compound & space group & system & theory & remark & result & observed \\
\hline
β-VTeO4 & P21/c & - & hybrid DFT (HSE06) & - & calculated minimum vertical gap between the valence and conduction bands 3.67 eV; crystallographic density D$_{x}$ 4.73 g/cm^3; E$_{hull}$ (compound itself excluded from the hull) -24 meV per atom & - \\
TiTaN$_{2}$ & P4/mmm, no. 123 & - & r²SCAN+rVV10 & - & elastic shear modulus 182 GPa; E 463 GPa & - \\
Li$_{2}$LaCu$_{4}$ & I4/mmm, no. 139 & - & DFT (r2SCAN) & - & crystallographic density D$_{x}$ 6.04 g/cm^3; E$_{hull}$ (compound itself excluded from the hull) 40 meV per atom; energy of cohesion 3.31 eV per atom; DOS at E$_{F}$ 0.58 per eV per atom & - \\
Zr$_{5}$O$_{2}$N$_{5}$ & C2/m, no. 12 & (20-3) facet & DFT (r2SCAN) & - & E$_{surf}$ 1.56 J/m^2 & - \\
Ba$_{4}$Ti$_{4}$O$_{11}$ & P4/mmm, no. 123 & - & DFT (r2SCAN) & - & V/N 13.6 A^3/atom & - \\
ZnGaSbTe & R3m, no. 160 & - & r²SCAN+rVV10 & - & formation enthalpy -0.34 eV per atom & - \\
GdCoGa$_{2}$ & Cmmm, no. 65 & - & BEEF-vdW & the magnetic order is undecided & magnetic moment per atom 0.00 μB per atom & - \\
Zn2Si2AsP3 & C2 & - & hybrid DFT (HSE06) & - & calculated minimum vertical gap between the valence and conduction bands 1.87 eV & - \\
orthorhombic BaGe$_{2}$ & - & - & r²SCAN+rVV10 & - & bulk modulus 34 GPa & - \\
Ti2GaAl & P4/mmm & (221) surface & DFT (r2SCAN) & - & E$_{surf}$ 2.00 J/m^2 & - \\
Sr2NiMoO6 & I4/m & - & r²SCAN+U+rVV10 & - & elastic shear modulus 64 GPa; E 169 GPa & - \\
AgAl$_{3}$As$_{2}$Te$_{2}$ & Pm, no. 6 & - & hybrid DFT (HSE06) & - & calculated minimum vertical gap between the valence and conduction bands 1.26 eV; calculated fundamental gap including spin–orbit effects 1.18 eV & - \\
ordered LiTa$_{0.75}$Nb$_{0.25}$O$_{3}$ & R3, no. 146 & substitutional zirconium impurity at the niobium site & r²SCAN, against HSE06's band edges & - & donor ionization energy ΔE$_{D}$ from the conduction band edge 4.20 eV; acceptor ionisation energy (E$_{A}$ − E$_{V}$) 1.00 eV; depth ΔE of the deepest defect level from the closer of E$_{c}$ and E$_{v}$ 1.00 eV & - \\
Ba2ZnSe3 & Pnma & - & r²SCAN+rVV10 & - & V/N 29.5 A^3/atom & - \\
ReCu$_{3}$Si$_{8}$P$_{12}$ & P1, no. 1 & - & DFT (r2SCAN) & - & crystallographic density D$_{x}$ 3.74 g/cm^3; E$_{hull}$ (compound itself excluded from the hull) 107 meV per atom; energy of cohesion 4.23 eV per atom & - \\
α-BiNbO$_{4}$ & - & start: r²SCAN & G0W0@r²SCAN & - & lowest direct QP gap from one-shot GW starting from r2SCAN 4.60 eV; E$_{g}$,dir − E$_{g}$ (G0W0 on r2SCAN) 0.09 eV & BiNbO4 (P-1): band gap = 3.36 eV (powder, diffuse reflectance) \\